When orthorhombic C₈H₁₀ (space group Pbca) (-1.5% isotropic strain within the (100) plane) is calculated with HSE06+D3, the lattice parameter a is 5.962 Å, the length of lattice vector b is 16.31 Å, the volumetric mass density is 1.057 g/cm^3, the average nearest-neighbor distance is 1.100 Å, the shortest C–neighbor distance in the first coordination shell is 1.066 Å and the d_max from C to its first coordination shell is 1.202 Å. Experiment gives C8H10 (Pbca) a = 5.953, b = 16.743, c = 7.059 Å (150 K, diffraction, on the paper's own axes).